First-principles data

Zr2RhIrBi2 [P-4m2] | DFT-HSE06 | computed energy band gap: 1.4 eV
LiZnI7 [P1, triclinic] | DFT-r2SCAN | computed energy band gap: 1.4 eV
Li2GeS3 [Cmc21] | DFT-HSE06 | computed energy band gap: 2.3 eV
Co2MnO6 [C2/m, monoclinic] | DFT-r2SCAN | computed energy band gap: 0.0 eV
LiAuAs2I8 [P-1, triclinic] | DFT-HSE06 | computed energy band gap: 2.3 eV
Ba4Zn(PO4)3 [P-3m1, trigonal] | DFT-HSE06 | computed energy band gap: 4.2 eV
Ba2InSbSe5 [Cmc21, orthorhombic] | DD-r2SCANH with spin-orbit coupling | computed energy band gap: 1.7 eV [measured: band gap = 1.92 eV (powder)]
rubidium indium molybdate (RbInMo2O8) [P-3, trigonal] | DFT-HSE06 | computed energy band gap: 5.7 eV
SrBr2 [Pca21] | DFT-r2SCAN | computed energy band gap: 5.2 eV
ZnSeO3 [P21/c] | DFT-HSE06 | computed energy band gap: 5.7 eV
AgZnF3 [R-3c] | DFT-HSE06 | computed energy band gap: 3.7 eV
In2MoS2 [P-3m1, trigonal] | r2SCAN+rVV10 | computed energy band gap: 0.0 eV
cesium tetrafluoroarsenate(III) (CsAsF4) [Cc, monoclinic] | G0W0 with spin-orbit coupling | computed energy band gap: 8.0 eV
PHF2 [P21/m] | r2SCAN+rVV10 | computed energy band gap: 3.5 eV
barium iodate (Ba(IO3)2) [R3, rhombohedral] | DFT-HSE06 | computed energy band gap: 4.4 eV
Cs4Br9Cl3 [Pmn21, orthorhombic] | DFT-HSE06 | computed energy band gap: 3.4 eV
CsTlF2 [R-3m, rhombohedral] | r2SCAN+rVV10 | computed energy band gap: 3.8 eV
KGaSbH [P3m1, trigonal] | DD-r2SCANH with spin-orbit coupling | computed energy band gap: 1.5 eV
antimony triiodide (SbI3) [C2/m, monoclinic] | DD-r2SCANH with spin-orbit coupling | computed energy band gap: 2.3 eV [measured: SbI3 (R-3): band gap = 2.3 eV]
Ba2CaF6 [I4/mmm] | DFT-HSE06 | computed energy band gap: 8.5 eV
Ba8PbP4 [I-4, tetragonal] | DFT-r2SCAN | computed energy band gap: 0.0 eV
TlZnMoO4(OH) [C2/m, monoclinic] | DD-r2SCANH with spin-orbit coupling | computed energy band gap: 5.0 eV
K2CdI2F2 [I4/mmm] | DFT-HSE06 | computed energy band gap: 3.7 eV
metaboric acid (HBO2) [R3, rhombohedral] | DFT-HSE06 | computed energy band gap: 8.5 eV